Ta4CoN2(130) surface (Cmcm) / DFT (r2SCAN) / surface energy 2.15 J/m²
LiCuAl2Te4 (I-4) / r²SCAN+rVV10 / volume 28.1 Å³ per atom
Mg3ScN3 (P1) / DFT (r2SCAN) / density 3.17 g/cm³ / energy above competing phases 80 meV/atom / cohesive energy 4.56 eV/atom
CuCrTiO4 (Cm) / r²SCAN+U / volume 10.9 Å³ per atom
ScZrS2 (R-3m), (10-14) surface / r²SCAN+rVV10 / surface energy 0.64 J/m²
SrZnS2 (Pmn2_1) / DFT (r2SCAN) / volume 23.8 Å³ per atom
Ti7B3 (C2/m) / DFT (r2SCAN) (remark: the magnetic order is undecided) / largest atomic moment 0.22 μB / magnetisation 0.00 T / size of the spin polarisation at Fermi level 0.00 % / lead of parallel spins over the best other order -1 meV per magnetic atom
magnesium telluride (P6_3/mmc) / evGW0 from r²SCAN / least direct gap by evGW0 2.29 eV [experiment: MgTe (F-43m): band gap = 3.5 eV (quoted in the Experimental column of Table 1)]
thiospinel CuV2S4 / r²SCAN+rVV10 / net moment 0.43 μB per atom
Cu9Ta16O48 (Fmmm) / DFT (r2SCAN) / density 8.24 g/cm³ / energy above competing phases 4 meV/atom / cohesive energy 6.63 eV/atom / states at Fermi level 0.20 per eV per atom
CsTiTe2 (R-3m), (10-14) surface / DFT (r2SCAN) / surface energy 0.14 J/m²
Ni2MnO4 (Imma) / r²SCAN+U / net moment 1.00 μB per atom